[DFT-r2SCAN] NaNb₃O₈ (No. 8): average volume per atom = 13 Å³ per atom; vs experimental value: NaNb3O8 (Pmmn): volume = 14.05 Å³/atom (diffraction)
[r²SCAN+rVV10] RbNbO₂Cl₂ (No. 11): average volume per atom = 21 Å³ per atom